Task: estimate the rVV10 result for orthorhombic SmBiW2O9 in Pnma, #62.
Answer: unit cell dimension a 32.877 Å, lattice constant b 5.746 Å and unit-cell parameter c 4.019 Å
Experimentally, it has a = 32.38, b = 5.664, c = 3.996 Å (293 K, diffraction, on the paper's own axes).

Task: estimate the r2SCANh result for SnNb2O6 in C2/c.
Answer: unit cell dimension a 17.114 Å, lattice constant b 4.879 Å, unit-cell parameter c 5.574 Å and β angle 91.37 deg
When SnNb2O6 (C2/c) is measured, a = 17.12 Å (film, 20 nm, X-ray diffraction, on the paper's own axes).

Q: What does r2SCANh give for pyrite-type MnS2?
A: The unit cell dimension a is 6.088 Å.
When it is measured, a = 6.102 Å (pyrite, 293 K).

Q: What does B3LYP give for rock-salt TiN in Fm-3m?
A: The unit cell dimension a is 4.248 Å.
As measured, it has a = 4.24 Å.

Task: estimate the optB86b-vdW result for triclinic Ba2B10O17 in P-1, #2.
Answer: unit cell dimension a 6.728 Å, lattice constant b 9.830 Å, unit-cell parameter c 9.986 Å, lattice angle α 77.24 deg, β angle 83.42 deg and γ 73.71 deg

Task: estimate the AM05 result for γ-Ag2WO4 in Fd-3m.
Answer: unit cell dimension a 9.324 Å
As measured, it has a = 9.335 Å (powder X-ray diffraction).

Task: estimate the r2SCAN0 result for marcasite FeTe2 in Pnnm, #58.
Answer: unit cell dimension a 5.561 Å, lattice constant b 6.459 Å and unit-cell parameter c 4.086 Å
Experiment gives FeTe2 (Pnnm) a = 5.26 Å (ε, oP6, on the paper's own axes).

Task: estimate the r2SCAN meta-GGA result for defect chalcopyrite ZnGa2Se4 in I-4.
Answer: unit cell dimension a 5.565 Å
When it is measured, a = 5.496, c = 10.99 Å (thiogallate).

Task: estimate the revTPSS result for β-Na2S2.
Answer: unit cell dimension a 4.494 Å and unit-cell parameter c 10.243 Å
In experiments on it, a = 4.494, c = 10.228 Å (X-ray rotation and powder photographs).

Q: What does GGA-PBEsol give for tetragonal CsInCl3 in I4/m, #87?
A: The unit cell dimension a is 16.862 Å and the unit-cell parameter c is 10.942 Å.

Q: What does OFR2 give for zinc-blende CdTe in F-43m, #216?
A: The unit cell dimension a is 6.494 Å.
Experiment gives it a = 6.477 Å (sphalerite, 298 K).

Task: estimate the optB88-vdW result for B2 TiCo in Pm-3m, #221.
Answer: unit cell dimension a 2.970 Å
Experimentally, TiCo (Pm-3m) has a = 2.996 Å (CsCl type (B2)).

Q: What does GGA-PBE give for D023 HfAl3 in I4/mmm?
A: The unit cell dimension a is 4.002 Å and the unit-cell parameter c is 17.194 Å.
In experiments on it, a = 3.89 Å (TiAl3 type (DO22), high-temperature form).

Q: What does DFT-LDA give for jeppeite (K2Ti6O13)?
A: The unit cell dimension a is 15.327 Å, the lattice constant b is 3.743 Å, the unit-cell parameter c is 9.022 Å and the β angle is 99.38 deg.

Task: estimate the r2SCAN meta-GGA result for ReCl3 in R-3m.
Answer: unit cell dimension a 10.268 Å and unit-cell parameter c 21.830 Å
When ReCl3 (R-3m) is measured, a = 10.27, c = 20.37 Å.

Task: estimate the vdW-DF3-opt2 result for KBiSe2 in R-3m.
Answer: unit cell dimension a 4.264 Å and unit-cell parameter c 22.843 Å
In experiments on it, a = 4.264, c = 23.029 Å (298 K, synchrotron powder diffraction).

Task: estimate the AM05 result for almandine garnet Fe3Al2Si3O12.
Answer: unit cell dimension a 11.503 Å
Experimentally, Fe3Al2Si3O12 (Ia-3d) has a = 11.526 Å (almandine).

Q: What does LAK give for trigonal MgBr2 in P-3m1, #164?
A: The unit cell dimension a is 3.867 Å and the unit-cell parameter c is 6.302 Å.
As measured, it has a = 3.81, c = 6.26 Å (powder X-ray diffraction).

Q: What does r2SCAN+rVV10 give for γ-CuI in F-43m, #216?
A: The unit cell dimension a is 5.981 Å.
As measured, it has a = 6.088 Å.

Q: What does GGA-PBE give for spinel MnFe2O4 in Fd-3m, #227?
A: The unit cell dimension a is 8.447 Å.
In the lab, MnFe2O4 (Fd-3m) shows a = 8.56 Å (H1_1 (spinel type), diffraction).

Task: estimate the B3LYP result for rhombohedral LuCo3 in R-3m, #166.
Answer: unit cell dimension a 5.150 Å and unit-cell parameter c 23.816 Å
Measurements on it find a = 4.955, c = 24.101 Å (PuNi3 type, X-ray diffraction).

Task: estimate the MS2 result for pyrochlore Y2Ti2O7 in Fd-3m, #227.
Answer: unit cell dimension a 10.089 Å
Measurements on it find a = 10.097 Å (303 K, powder XRD).

Q: What does revPBE+D3 give for rock-salt LaP?
A: The unit cell dimension a is 5.963 Å.
When LaP (Fm-3m) is measured, a = 6.013 Å (NaCl type).

Q: What does PBE0 give for Gd2CuO4 in I4/mmm?
A: The unit cell dimension a is 3.887 Å and the unit-cell parameter c is 11.860 Å.
In the lab, it shows a = 3.89, c = 11.8 Å (diffraction).

Task: estimate the DFT-LDA result for anatase TiO2 in I41/amd.
Answer: unit cell dimension a 3.740 Å and unit-cell parameter c 9.455 Å
When it is measured, a = 3.785, c = 9.513 Å (anatase, powder, diffraction database).

Q: What does optB88-vdW give for tetragonal HgF in I4/mmm, #139?
A: The unit cell dimension a is 3.725 Å and the unit-cell parameter c is 11.002 Å.
In experiments on it, a = 3.67, c = 10.9 Å (D3_1 type).

Task: estimate the LAK result for B2 TiFe.
Answer: unit cell dimension a 3.094 Å
Experimentally, it has a = 2.976 Å (superlattice lines not definitely detectable, X-ray diffraction).

Q: What does HSE06+D3 give for cubic perovskite SrGeO3?
A: The unit cell dimension a is 3.765 Å.

Q: What does revPBE+D3 give for rock-salt SnTe?
A: The unit cell dimension a is 6.267 Å.
As measured, it has a = 6.325 Å (NaCl type).

Task: estimate the optB86b-vdW result for α-CsCl.
Answer: unit cell dimension a 4.089 Å
Experimentally, it has a = 4.12 Å.

Task: estimate the r2SCAN0 result for W in Im-3m.
Answer: unit cell dimension a 3.157 Å
Experiment gives it a = 3.16 Å (powder, Debye-Scherrer X-ray diffraction).

Q: What does PBE0 give for orthorhombic Ca2Ge?
A: The unit cell dimension a is 7.698 Å, the lattice constant b is 4.841 Å and the unit-cell parameter c is 9.054 Å.
Measurements on it find a = 7.734, b = 4.834, c = 9.069 Å (diffraction, on the paper's own axes).